chromium dinitride [Fd-3m, No. 227], non-spin-polarized
functional: r2SCAN
D_calc: 2.16 g/cm^3
crystal binding energy relative to isolated atoms: 4.19 eV/atom
electronic density of states at the Fermi level N(E_F): 0.12 per eV per atom

BaEu2(BO3)2 [Cm, No. 8]
functional: r2SCAN
K_0: 86 GPa

Mg2HgZnPo4 [I-42m, No. 121]
functional: r2SCAN+rVV10
shear modulus of elasticity: 12 GPa
Young's modulus E: 33 GPa

Ba2SrV2O8 [P2_1/m, No. 11]
functional: r2SCAN
D_calc: 4.97 g/cm^3
energy relative to competing phases: 4 meV/atom
crystal binding energy relative to isolated atoms: 6.05 eV/atom

K3Mn2F9 [R3m, No. 160]
functional: r2SCAN+U
formation energy: -2.9 eV/atom

Ac2NiMnO6 [R-3, No. 148]
functional: r2SCAN
D_calc: 9.15 g/cm^3
energy relative to competing phases: -46 meV/atom
crystal binding energy relative to isolated atoms: 6.04 eV/atom

silver isocyanate [P2_1/m, No. 11]
functional: r2SCAN
formation energy: -0.3 eV/atom
observed: formation enthalpy = -21.1 kcal/mol (cyanate, 298 K)

Fe2NiIr [P4/mmm]
functional: r2SCAN
magnetocrystalline anisotropy field from self-consistent r2SCAN calculations: 9.2 T
self-consistent magnetic hardness factor κ at the r2SCAN level: 1.59
theoretical limit of the maximum energy product (self-consistent r2SCAN): 660 kJ/m³
magnetisation μ_0M computed with the r²SCAN functional: 1.82 T

LaScS3 [Pnma, No. 62]
functional: r2SCANh
atomic volume: 22 Å³/atom

Lu2Pt2Sn [P4/mbm, No. 127]
functional: PBE
formation energy: -1.1 eV/atom

TiSBr [Pmmn, No. 59]
functional: PBEsol+DMFT at 600 K
magnetic-ion PDOS normalized to the total DOS at the poorer DMFT gap edge (0 when the gap is absent or determined by a wide band): 0.0 %

BaRh2B2 [I4/mmm, No. 139]
functional: PBE
D_calc: 6.86 g/cm^3
energy relative to competing phases: -43 meV/atom
crystal binding energy relative to isolated atoms: 5.66 eV/atom
electronic density of states at the Fermi level N(E_F): 0.23 per eV per atom

SrAu3Ge [P4/nmm, No. 129]
functional: r2SCAN
shear modulus of elasticity: 23 GPa
Young's modulus E: 64 GPa

double perovskite strontium nickel molybdate [I4/m, No. 87]
functional: r2SCAN+rVV10
formation energy: -2.6 eV/atom
observed: formation enthalpy = -2418 kJ/mol (powder, 298.15 K, drop solution calorimetry)

Sr4BiBr5 [Immm]
functional: r2SCAN+rVV10
theoretical VBM–CBM gap: 1.4 eV

UPt3Be2 [P6/mmm, No. 191]
functional: PBE
D_calc: 15.36 g/cm^3
energy relative to competing phases: 32 meV/atom
crystal binding energy relative to isolated atoms: 5.73 eV/atom
electronic density of states at the Fermi level N(E_F): 1.25 per eV per atom

SrCuTeF [P4/nmm, No. 129]
functional: r2SCAN+rVV10
D_calc: 6.09 g/cm^3
energy relative to competing phases: -2 meV/atom
crystal binding energy relative to isolated atoms: 4.50 eV/atom

TlTe2 [P-3m1, No. 164]
functional: r2SCAN+rVV10
atomic volume: 31 Å³/atom

Li3CoO3 [P1, No. 1]
functional: HSE06
theoretical VBM–CBM gap: 4.1 eV

Rb3AsSe4 [Pnma]
functional: r2SCAN+rVV10
net spin moment: 0.0 μ_B/atom

MgCoH3 [R-3c], double counting: following, kelvin: 600
functional: PBEsol+DMFT at 600 K
magnetic-ion PDOS normalized to the total DOS at the poorer DMFT gap edge (0 when the gap is absent or determined by a wide band): 0.0 %

calcite-type aluminum orthoborate
functional: an optimally tuned hybrid
theoretical VBM–CBM gap: 9.8 eV

Th2NF5 [I4_1/amd, No. 141]
functional: r2SCAN+rVV10
formation energy: -3.9 eV/atom

PbCdOF2 [Cmcm, No. 63]
functional: r2SCAN+rVV10
formation energy: -2.1 eV/atom